DFT results

At the r²SCAN level, Li2PdAs [F-43m] shows a room-temperature resistivity of 27 μΩ cm.

At the r²SCAN level, Co3Ge2Sb [#191] shows a net magnetic moment μ of 0.0 μB/atom.

According to r²SCAN, the (110) surface of ZrSn2Se4 [Pbam] has a VBM depth below vacuum of 4.9 eV.

At the r²SCAN level, Li3Cd [Pm-3m] shows a net magnetic moment μ of 0.0 μB/atom.

At the r²SCAN level, KNaCaCuO2 [#119] shows a reflectivity difference ΔR between polarisations at λ = 633 nm of 9 points, a ⟨ε_2^inter⟩ (λ = 800–2500 nm) of 3.3, a mean absorption cross section per unit volume of a small sphere in water at wavelengths from 700 to 1350 nm of 10.2 μm² per μm³ and a mean absorption cross section per unit volume of a small sphere in water at wavelengths from 400 to 700 nm of 21.8 μm² per μm³.

At the r²SCAN level, Tc2Os3C [#187] shows a formation enthalpy of 0.0 eV atom⁻¹.

At the r2SCAN, for the best-conducting or the mean polarisation level, Ti3O5 [Cmcm] (remark: above a zero of ε1 at 1.14 eV that is too damped to count) shows a lowest plasmon energy (best-conducting or mean polarization) of 11.85 eV.

Experiment gives LiBO2 (P21/c) a volume of 9.26 Å³/atom (diffraction). At the HSE06 level, gamma-LiBO2 shows a volume per atom of 7 Å3/atom.

At the r2SCAN+rVV10 level, Ba2AuAs [#63] shows a formation enthalpy of -1.0 eV atom⁻¹.

According to r²SCAN, CaNd3Sc4Te8 [#10] (non-spin-polarized) has a D_calc of 6.06 g/cm3 and a total DOS at the Fermi energy of 0.616 per eV per atom.

At the r²SCAN level, half-Heusler TiPtGe [#216] shows a net magnetic moment μ of 0.0 μB/atom.

At the HSE06+D3 level, SnSb2Se [#160] shows a volume per atom of 28 Å3/atom.